We ran DFT-PBEsol on B2AsN (P-4m2) (+1% biaxial strain in the (001) plane) and found that its average volume per atom is 9.6 Å3/atom.
When Ca2PdO4 (No. 65) is calculated with DFT-PBEsol, the average volume per atom is 14.1 Å3/atom.
We ran Stillinger-Weber (force field) on Zn4SSeTe2 (Cm) (+3% uniaxial strain along [010]) and found that its average volume per atom is 25.2 Å3/atom.
We ran DFT (r2SCAN) on GeC2Si5 (I-4) and found that its average volume per atom is 14.7 Å3/atom.
We ran DFT (LDA) on layered perovskite Rb2MgF4 and found that its average volume per atom is 15.2 Å3/atom.
When Pb3SnS4 (No. 12) is calculated with optPBE-vdW, the average volume per atom is 27.0 Å3/atom.
When K2ThBr6 (P-31m) is calculated with rev-vdW-DF2, the average volume per atom is 39.5 Å3/atom.
We ran hybrid DFT (HSE06) on SnGe8Si3 (Pmm2) and found that its average volume per atom is 23.0 Å3/atom.
We ran PET-MAD-S 1.6 (machine-learned potential) on ordered AlAs0.5Sb0.5 (No. 122) and found that its average volume per atom is 26.1 Å3/atom.
We ran hybrid DFT (HSE06) on ZnGe4O9 (No. 5) and found that its average volume per atom is 11.5 Å3/atom.
When MgLaScCd (F-43m) (+1% uniaxial strain along [100]) is calculated with SevenNet-0 (machine-learned potential), the average volume per atom is 26.7 Å3/atom.
When CdHg3S3Se (No. 160) is calculated with DFT-PBEsol, the average volume per atom is 26.0 Å3/atom.
We ran DFT-PBEsol on SrCuP (No. 194) and found that its average volume per atom is 20.1 Å3/atom.
As measured, MgSO4 (Cmcm) at ambient pressure has a volume of 10.96 Å³/atom (4 K, diffraction). We ran DFT (LDA) on alpha-MgSO4 (at 7.5 GPa) and found that its average volume per atom is 9.7 Å3/atom.
When KCuO (I4/mmm) is measured, the volume is 19.82 Å³/atom (diffraction). When KCuO (No. 139) is calculated with PET-OMAD-S (machine-learned potential), the average volume per atom is 19.2 Å3/atom.
When Sn2NiF6 (P-3) is calculated with r2SCAN+rVV10, the average volume per atom is 13.5 Å3/atom.
We ran TPSS on Sr2AuSb (No. 225) and found that its average volume per atom is 30.7 Å3/atom.
When As2SSe2 (No. 166) (-3% biaxial strain parallel to (0001)) is calculated with DFT (LDA), the average volume per atom is 20.2 Å3/atom.
We ran DFT (LDA) on LaCoBN (No. 129) and found that its average volume per atom is 12.2 Å3/atom.
When MgHg2ZnTe4 (No. 25) is calculated with MACE-MPA-0 (machine-learned potential), the average volume per atom is 34.6 Å3/atom.
When ScCuSnS3 (No. 11) is calculated with hybrid DFT (HSE06), the average volume per atom is 20.0 Å3/atom.
In experiments on SrZn2 (Imma), the volume is 24.28 Å³/atom (diffraction). We ran SevenNet-0 (machine-learned potential) on SrZn2 (No. 191) and found that its average volume per atom is 25.9 Å3/atom.
We ran MACE-MPA-0 (machine-learned potential) on D022 WNi3 (at 5 GPa) and found that its average volume per atom is 11.8 Å3/atom.
We ran rVV10 on ordered GeS0.5Se1.5 (No. 2) and found that its average volume per atom is 23.1 Å3/atom.